Ga4B2As3Sb3 (P3m1) by N12 (remark: without LO-TO splitting) → highest-frequency Γ mode without LO–TO splitting 631 cm⁻¹
Be2CdZnTe4 (I-4) by LDA (remark: doubtful: it includes the strain energy of another functional's geometry) → ΔEf -0.33 eV per atom
FeBr4 (Cmmm) by r²SCAN+rVV10 (remark: doubtful: it relaxed to a cell whose proportions differ from the given one's by over 8%) → computed VBM–CBM gap 0.00 eV
Zr3C2 (R-3c) by BLYP → ΔEf -0.73 eV per atom
TlPS2Se2 (C2) by SCAN (remark: doubtful: it includes the strain energy of another functional's geometry) → ΔEf -0.22 eV per atom
CsAlSe3 (Cc) by B3LYP → computed minimum direct band gap 3.170 eV, G_VRH 4.26 GPa, Young's modulus (Voigt–Reuss–Hill average) 11.12 GPa, Poisson's ratio (Hill) 0.306, polycrystalline longitudinal sound velocity 2.092 km s⁻¹, aggregate shear-wave velocity VS 1.107 km s⁻¹
1T-vanadium diselenide, under uniaxial strain of +1% in the [0001] direction by rVV10 → DOS near EF (about ±0.2 eV) 0.530 states/eV per atom, Fermi velocity averaged over the Fermi surface 2.884 10⁵ m/s, spin polarisation near the Fermi level 4.63 %, largest local spin magnetic moment μ_spin 0.820 μ_B, strain energy 0.272 meV per atom, uniaxial stress (tension positive) 0.358 GPa
Sn2TaSe4Te2 (C2/m) by HISS → DOS near EF (about ±0.4 eV) 0.211 states/eV per atom
In2Ga2Sb3As (P3m1), biaxially strained by +3% in the (0001) plane by PBEsol → cell volume per atom 31.4 Å³ per atom
CsK3AuCl3 (Pm-3m) by HSE06 → computed minimum direct band gap 4.679 eV
CaCu3B (P4mm) by r2SCAN → ΔEf -0.06 eV per atom
β-BaZn2As2 by rSCAN → cell volume per atom 23.0 Å³ per atom [expt.: BaZn2As2 (Pnma): volume 23.19 Å³/atom (diffraction)]
Hf2WIn (P4/mmm) by HISS → C13 104.4 GPa, C33 192.5 GPa, C44 70.16 GPa, Poisson's ratio (Hill) 0.295, polycrystalline longitudinal sound velocity 4.168 km s⁻¹, aggregate shear-wave velocity VS 2.249 km s⁻¹
InAlB2N4 (Pm) by PBEsol → aggregate shear-wave velocity VS 4.978 km s⁻¹, elastic-constant Debye temperature TD 794.1 K
MoRh6Al (P4/mmm) by HSE06 → cell volume per atom 13.6 Å³ per atom
Y3IrNi2Al3 (P-62m) by PBEsol → bulk resistivity at room temperature 55.7 micro-ohm cm
InSnSb (P3m1), under uniaxial strain of -0.75% in the [0001] direction by HSE06 → computed VBM–CBM gap 0.00 eV
HfSnS2Te2 (P3m1), +3% [11-20] uniaxial strain, lateral dimensions fixed by HSE06+D3(BJ) → computed VBM–CBM gap 0.00 eV
RbKMgGeO4 (I-4) by PBEsol → computed VBM–CBM gap 3.46 eV
ScYN2 (Pmm2) by r2SCAN → ΔEf -2.02 eV per atom
MgBeZn2O4 (P3m1) by r2SCAN → cell volume per atom 10.6 Å³ per atom
NaCl-type barium monoxide, at 2 GPa by MVS → computed minimum direct band gap 2.411 eV [expt.: BaO (NaCl type, Fm-3m) at ambient pressure: smallest direct gap 3.98 eV (single crystal, 2 K, direct gap at X point)]
NbRuAs (F-43m) by r2SCAN → static k value 33.9
Ru2NiAl3 (P-3m1), biaxially strained by +3% in the (0001) plane by SevenNet-0 (machine-learned potential) → cell volume per atom 13.6 Å³ per atom